Computed values

Calculations on SnMo7W24 (#225) with DFT (PBEsol) yield a mean atomic volume of 15.7 Å3/atom. With DFT (r2SCAN), we obtain for Al2Ni5Fe (#65) a mean atomic volume of 11.2 Å3/atom. Experiment gives Si2ON2 (Cmc21) a volume of 11.70 Å³/atom (diffraction). With DFT (r2SCAN), we obtain for sinoite (Si2ON2) a mean atomic volume of 11.8 Å3/atom. With r2SCANh, we obtain for ordered Mg0.9375Zn0.0625SnO3 (#146) a mean atomic volume of 11.2 Å3/atom.